First-principles data

compound  space group  case  method  remark  result  measured
RhPtCu6  P-6m2  +2% biaxial strain in the (10-10) plane, other dimensions held  GGA-PBE  -  ⟨dNN⟩ 2.639 Å; shortest center-to-vertex distance in the Cu coordination polyhedron 2.621 Å; d_max from Cu to its first coordination shell 2.758 Å  -
GaB2N2As  P3m1  -  GGA-PBEsol  -  cell volume per atom 10.3 Å3/atom  -
ZrPtS4  C2/m  +0.75% biaxial strain in the (100) plane  PET-OMat-S+D3(BJ) (machine-learned potential)  -  strain energy per atom 1.101 meV atom⁻¹; average in-plane normal stress (+ tensile, − compressive) 1.085 GPa  -
Cu2CdZn2O5  R3m  -  MACE-MPA-0 (machine-learned potential)  -  cell volume per atom 13.0 Å3/atom  -
TaSSe  -  sheet, on the lattice of MoSSe  DFT-LDA  doubtful  work function 5.54 eV  -
GeZrO4  Cmmm  -  GGA-PBEsol  -  cell volume per atom 11.1 Å3/atom  GeZrO4 (I41/a): volume = 10.41 Å³/atom (diffraction)
Ta2NbC3  P-62c  on the lattice of Ta2NbN3  GGA-PBEsol  -  density of states N(E) averaged over approximately EF ± 0.4 eV 0.569 states/eV per atom  -
Pb3C2Ge  I-4m2  -  PET-MAD-S 1.6 (machine-learned potential)  without LO-TO splitting  ω_max(Γ) 457 1/cm  -
cubic CsPbF3  Pm-3m  +0.75% biaxial strain in the (001) plane  PBE+D3  doubtful  minimum optical phonon frequency ω_min at the Γ point (imaginary modes negative) 20.58 1/cm  -
PtCu3  Pm-3m  at 7.5 GPa  GGA-PBE  -  computed bandgap energy 0.00 eV  PtCu3 (ordered L1_2, Pm-3m) at ambient pressure: band gap = 0 eV (metallic, no gap)
Ca3BiCl3  Pm-3m  -  PET-OMat-S+D3(BJ) (machine-learned potential)  -  polycrystalline longitudinal sound velocity 4.076 km s⁻¹; speed of sound (shear waves, polycrystal) 2.341 km s⁻¹; Debye temperature from elastic wave velocities 248.0 K  -
InGa2AlO6  Cm  -  MACE-MPA-0 (machine-learned potential)  -  cell volume per atom 11.6 Å3/atom  -
FeIrP  Amm2  -  GGA-PBE  -  cell volume per atom 12.8 Å3/atom  -
Co6InO8  I4/mmm  -  PBE+U  -  cell volume per atom 13.8 Å3/atom  -
SnZnO2  R-3m  -  rev-vdW-DF2  -  CBM effective mass 0.15 m_e  -
ordered In0.75Ga0.25As  R3m  -  HSE  -  computed Eg^dir 0.323 eV  In0.75Ga0.25As (alloy, F-43m): band gap = 0.57 eV (12 K, band-to-band photoluminescence peak)
MgGeAs2  I-42d  on the lattice of MgSiAs2  HSE06@PBE  -  computed bandgap energy 1.59 eV  -
Y2ScInN4  C2/m  +2.4% uniaxial strain along [001], other dimensions held  GGA-PBEsol  -  static dielectric constant ε0 57.8  -
cubic CdS  F-43m  -  HSE03  -  computed bandgap energy 1.87 eV  band gap = 2.42 eV (sphalerite, 298 K)
Rb3CrO3  P2_13  -  PBE+U  -  cell volume per atom 25.2 Å3/atom  -
Ni2GeSi  Pmc21  +3% biaxial strain in the (010) plane, other dimensions held  GGA-PBEsol  -  ⟨dNN⟩ 2.324 Å; shortest center-to-vertex distance in the Ge coordination polyhedron 2.350 Å; d_max from Ge to its first coordination shell 2.477 Å  -
CsCl-type HfCo  -  -  CHGNet 0.3.0 (machine-learned potential)  not the ground state  cell volume per atom 15.8 Å3/atom  volume = 15.84 Å³/atom (diffraction)
Sn3In2O6  I4/mmm  -  AM05  doubtful: it includes the strain energy of another functional's geometry  formation energy from the elements -1.03 eV atom⁻¹  -
wurtzite HgS  -  -  PBEsol+U  -  cell volume per atom 25.5 Å3/atom  HgS (F-43m): volume = 25.05 Å³/atom (diffraction)
VHfCN  P4/mmm  -1% biaxial strain in the (001) plane  GGA-PBE  -  computed bandgap energy 0.00 eV  -
cubic CdF2  -  +2% biaxial strain in the (111) plane  PET-OMat-S (machine-learned potential)  -  strain energy per atom 2.563 meV atom⁻¹; average in-plane normal stress (+ tensile, − compressive) 1.556 GPa  -
TiSiO4  Cmmm  -  GGA-PBEsol  -  CBM effective mass 0.82 m_e  -
ordered Cd0.5Hg0.5Te  P-4m2  +2% biaxial strain in the (100) plane, other dimensions held  Stillinger-Weber (force field)  without LO-TO splitting  ω_max(Γ) 187 1/cm  -
PdNi3Ge2Si2  Pm  -  GGA-PBE  -  shortest center-to-vertex distance in the Ge coordination polyhedron 2.325 Å; d_max from Ge to its first coordination shell 2.773 Å  -
HfZrO4  P-4m2  +1.5% biaxial strain in the (001) plane  GGA-PBE  -  cell volume per atom 11.6 Å3/atom  -
RuFeS4  P2/m  -  DFT-LDA  -  Debye temperature from elastic wave velocities 652.4 K  -
Tl2CrO2F  P-3m1  -  PBE+U  -  computed lowest unoccupied minus highest occupied band energy on the Brillouin-zone sampling grid (can exceed the band gap, 0 if smaller than 0.1 eV) 0.11 eV  -